DFT results

We ran PBEsol on a neutral missing Ga atom (V_Ga) (site 1 of 2) in AlGa2P3 (space group P3m1, No. 156) (calculated in a cell of 24 atoms) and found that its calculated widest gap near the Fermi level is 1.211 eV and its calculated gap between filled and empty levels is 0.000 eV.
We ran PBEsol on ZnPtF6 (space group R-3) and found that its calculated widest gap near the Fermi level is 2.088 eV and its calculated gap between filled and empty levels is 2.088 eV.
We ran HSE06@PBE on ordered AlAs0.75Sb0.25 (space group Pmm2, No. 25) and found that its calculated widest gap near the Fermi level is 1.497 eV and its calculated gap between filled and empty levels is 1.497 eV.
When a neutral missing vanadium atom (Va_V) in Br3CsV (space group P63/mmc, No. 194) (calculated in a cell of 30 atoms) is calculated with HSE06 (remark: not the ground state), the calculated widest gap near the Fermi level is 1.307 eV, the calculated gap between filled and empty levels is 0.980 eV, the net spin moment of the cell is 13 μB and the largest spin moment on one atom is 2.639 μB.
We ran HSE06@PBE on Al3As7Ga4 (space group R3m, No. 160) and found that its calculated widest gap near the Fermi level is 1.607 eV and its calculated gap between filled and empty levels is 1.607 eV.
As measured, undoped Nb2O5 (phase not stated) has a band gap of 3.49 eV. We ran HSE06@PBE on N substituting for O (next to 1 Nb) in B-Nb2O5 (space group C2/c) (1 in 20) (remark: doubtful) and found that its calculated widest gap near the Fermi level is 1.866 eV.
We ran PBE on Hf3Si3N8 (space group R-3m) and found that its calculated widest gap near the Fermi level is 1.424 eV and its calculated gap between filled and empty levels is 1.424 eV.
We ran rev-vdW-DF2 on a neutral Sn-on-Ge antisite defect (Sn_Ge) in ordered Sn0.5Ge0.5O (space group P4/nmm, No. 129) (calculated in a cell of 32 atoms) and found that its calculated widest gap near the Fermi level is 0.725 eV and its calculated gap between filled and empty levels is 0.725 eV.
When Ga substituting for Sn in SnSi2O6 (space group C2) (1 in 4) is calculated with PBEsol, the calculated widest gap near the Fermi level is 3.284 eV and the calculated gap between filled and empty levels is 0.000 eV.
When a vanadium dopant on a Sn site (site 1 of 3) in ordered Sn1.5GeSi0.5N4 (space group Pm, No. 6) (dopant: V, 16.7%) is calculated with r2SCAN, the calculated widest gap near the Fermi level is 1.125 eV and the calculated gap between filled and empty levels is 0.188 eV.
We ran PBEsol on ordered Sc0.25Al0.25Ga0.5N (space group R3m, No. 160) (at a (0001) biaxial strain of +0.8%) and found that its calculated widest gap near the Fermi level is 1.178 eV and its calculated gap between filled and empty levels is 1.178 eV.
We ran PBE+D3 on a neutral Zn-on-Ge antisite defect (Zn_Ge) in ordered ZnSn0.5Ge0.5O3 (space group R3, No. 146) (calculated in a cell of 40 atoms) and found that its calculated widest gap near the Fermi level is 1.165 eV and its calculated gap between filled and empty levels is 0.000 eV.
When GeMgN2 (Pna21) is measured, the band gap is 4.28 eV (film, optical transmittance). When an Ag dopant on a Mg site (Ag_Mg) in GeMgN2 (space group R-3m, No. 166) (substitution level 1/7) is calculated with r2SCAN, the calculated widest gap near the Fermi level is 1.825 eV and the calculated gap between filled and empty levels is 0.000 eV.
In experiments on LiO (P63/mmc), the optical gap is 3.0 eV (powder, 295 K, UV/Vis diffuse reflectance). When hexagonal LiO (space group P63/mmc) is calculated with r2SCAN, the calculated widest gap near the Fermi level is 2.723 eV and the calculated gap between filled and empty levels is 2.723 eV.
Experiment gives Ba0.5Sr0.5TiO3 (alloy, Pm-3m) an optical gap of 3.96 eV (film). When a neutral missing Ti atom (V_Ti) in ordered Ba0.5Sr0.5TiO3 (space group Pm, No. 6) (calculated in a cell of 30 atoms) is calculated with HSE06, the calculated widest gap near the Fermi level is 1.789 eV, the calculated gap between filled and empty levels is 0.000 eV, the net spin moment of the cell is 4 μB and the largest spin moment on one atom is 0.655 μB.
We ran PBEsol on a neutral Ga-on-Sc antisite defect (Ga_Sc) (site 1 of 2) in ordered ScIn0.5Ga0.5O3 (space group R3, No. 146) (calculated in a cell of 40 atoms) and found that its calculated widest gap near the Fermi level is 3.057 eV and its calculated gap between filled and empty levels is 3.057 eV.